crystal & space group & case & observed & method & remark & result \\
\hline
AgCd$_{4}$Al(BF$_{4}$)$_{4}$F$_{10}$(001) slab & P-1 & - & - & HSE06, as a correction to r2SCAN+rVV10 & - & ionisation energy by HSE06 11.48 eV; electron affinity by HSE06 at the most stable face 8.00 eV \\
Pr$_{6}$OsBr$_{10}$(001) slab & P-1 & - & - & HSE06, as a correction to r2SCAN+rVV10 & 4f levels left out & ionisation energy by HSE06 4.24 eV; electron affinity by HSE06 3.76 eV \\
Ni$_{5}$O$_{8}$(0001) slab & R-3m & - & - & HSE06, as a correction to r2SCAN+U+rVV10 & - & ionisation energy by HSE06 6.25 eV; electron affinity by HSE06 at the most stable face 4.23 eV \\
AgNb$_{2}$F$_{12}$(001) slab & P-1 & - & - & HSE06, as a correction to r2SCAN+rVV10 & - & ionisation energy by HSE06 10.66 eV; electron affinity by HSE06 at the most stable face 7.42 eV \\
Be$_{2}$V$_{2}$O$_{7}$(001) slab & P-1 & - & - & HSE06, as a correction to r2SCAN+rVV10 & - & ionisation energy by HSE06 9.16 eV; electron affinity by HSE06 at the most stable face 6.30 eV \\
tungsten disulfide (WS$_{2}$) & P6$_{3}$/mmc & (0001) facet & WS2 (R3m): ionisation energy 5.74 eV (film, 1 layer), electron affinity 3.62 eV (film, 1 layer, inverse photoemission with UPS) & HSE06, as a correction to r2SCAN+rVV10 & - & ionisation energy by HSE06 5.24 eV; electron affinity by HSE06 3.95 eV \\
anatase (titanium dioxide) & - & (101) facet & ionisation energy 8.07 eV ((101) face, photoelectron spectroscopy); TiO2 (anatase, I41/amd): electron affinity 4.1 eV (conduction band minimum relative to vacuum) & HSE06, as a correction to r2SCAN+rVV10 & - & ionisation energy by HSE06 8.33 eV; electron affinity by HSE06 at the most stable face 4.70 eV \\
thorium germanate (ThGeO$_{4}$) & I4$_{1}$/a & (001) facet, against: GaAs & - & HSE06, as a correction to r2SCAN & - & ionisation energy by HSE06 8.15 eV; electron affinity by HSE06 2.02 eV \\
α-strontium phosphate(0001) slab & R-3m & against: SiC & - & HSE06, as a correction to r2SCAN & - & ionisation energy by HSE06 5.35 eV; electron affinity by HSE06 -2.05 eV \\
ordered Cs$_{1.5}$K$_{0.5}$TeO$_{3}$(0001) slab & P-3m1 & - & - & HSE06, as a correction to r2SCAN+rVV10 & about 0.5 eV more on a face of like energy & ionisation energy by HSE06 4.62 eV; electron affinity by HSE06 -0.03 eV \\
cadmium hydroxyfluoride (Cd(OH)F) & Pnma & (100) facet & - & HSE06, as a correction to r2SCAN+rVV10 & - & ionisation energy by HSE06 7.69 eV; electron affinity by HSE06 at the most stable face 3.94 eV \\
SbO(SO$_{4}$)F(103) slab & P2$_{1}$/c & - & - & HSE06, as a correction to r2SCAN+rVV10 & - & ionisation energy by HSE06 10.13 eV; electron affinity by HSE06 at the most stable face 5.66 eV \\
Sb$_{2}$(PO$_{4}$)$_{2}$(P$_{2}$O$_{7}$) & P-3 & (0001) facet & - & HSE06, as a correction to r2SCAN+rVV10 & - & ionisation energy by HSE06 11.21 eV; electron affinity by HSE06 7.67 eV \\
K$_{2}$MgNb$_{2}$O$_{4}$F$_{6}$(100) slab & Fmm2 & - & - & HSE06, with the vacuum from r2SCAN+rVV10 & - & ionisation energy by HSE06 9.11 eV; electron affinity by HSE06 at the most stable face 5.66 eV \\
CaPb$_{2}$MgTe$_{2}$O$_{12}$(0001) slab & P-3 & against: water & - & HSE06, with the vacuum from r2SCAN+rVV10 & - & ionisation energy by HSE06 10.16 eV; electron affinity by HSE06 7.03 eV \\
Mn(SeO$_{3}$)(SeO$_{4}$) & P-3 & (0001) facet & - & HSE06, as a correction to r2SCAN+U+rVV10 & edges about 3.5 eV higher on a face of like energy & ionisation energy by HSE06 10.41 eV; electron affinity by HSE06 at the most stable face 7.75 eV \\
PbF3 & P21/m & (010) surface & - & HSE06, as a correction to r2SCAN+rVV10 & - & ionisation energy by HSE06 9.40 eV; electron affinity by HSE06 at the most stable face 6.02 eV \\
W5Re2O22 & P-1 & (001) surface & - & HSE06, as a correction to r2SCAN+U+rVV10 & - & ionisation energy by HSE06 9.74 eV; electron affinity by HSE06 at the most stable face 7.24 eV \\
TlNbF8 & P-1 & (001) surface & - & HSE06, with the vacuum from r2SCAN+rVV10 & - & ionisation energy by HSE06 11.38 eV; electron affinity by HSE06 at the most stable face 6.82 eV \\
orthorhombic perovskite neodymium indate(100) slab & - & against: InP & - & HSE06, as a correction to r2SCAN & about 0.5 eV less on a face of like energy; 4f levels left out & ionisation energy by HSE06 6.78 eV; electron affinity by HSE06 2.55 eV \\
ordered Na$_{0.25}$Li$_{1.75}$ZnGeSe$_{2}$S$_{2}$(010) slab & P1 & against: water & - & HSE06, as a correction to r2SCAN+rVV10 & from the mean of two faces 0.6 eV apart & ionisation energy by HSE06 6.06 eV; electron affinity by HSE06 3.08 eV \\
LaHfTaO$_{6}$(0001) slab & P312 & against: SiC & - & HSE06, as a correction to r2SCAN & about 2.2 eV more on a face of like energy & ionisation energy by HSE06 5.90 eV; electron affinity by HSE06 -0.07 eV \\
bismuth pentafluoride (BiF$_{5}$) & Cmc2$_{1}$ & (010) facet & - & HSE06, as a correction to r2SCAN+rVV10 & the crystal distorts in a learned potential & ionisation energy by HSE06 11.78 eV; electron affinity by HSE06 at the most stable face 8.68 eV \\
Cs4K3NaW4S16 & P1 & (011) surface, against: water & - & HSE06, as a correction to r2SCAN+rVV10 & - & ionisation energy by HSE06 5.69 eV; electron affinity by HSE06 3.04 eV \\
LiVMoO$_{6}$(001) slab & C2/m & - & - & HSE06, as a correction to r2SCAN+rVV10 & - & ionisation energy by HSE06 10.08 eV; electron affinity by HSE06 at the most stable face 5.95 eV \\
lithium dichromate (Li$_{2}$Cr$_{2}$O$_{7}$) & P-1 & (001) facet & - & HSE06, as a correction to r2SCAN+rVV10 & - & ionisation energy by HSE06 9.22 eV; electron affinity by HSE06 at the most stable face 5.45 eV \\
W3Mo2O15 & Cc & (010) surface & - & HSE06, as a correction to r2SCAN+rVV10 & - & ionisation energy by HSE06 9.67 eV; electron affinity by HSE06 at the most stable face 6.10 eV \\
Na$_{2}$Mo$_{3}$F$_{20}$(0001) slab & P-3 & - & - & HSE06, as a correction to r2SCAN+U+rVV10 & - & ionisation energy by HSE06 11.76 eV; electron affinity by HSE06 at the most stable face 7.91 eV \\
SiBAsO$_{6}$(100) slab & P2$_{1}$2$_{1}$2$_{1}$ & against: CdTe & - & HSE06, as a correction to r2SCAN+rVV10 & - & ionisation energy by HSE06 11.00 eV; electron affinity by HSE06 4.25 eV \\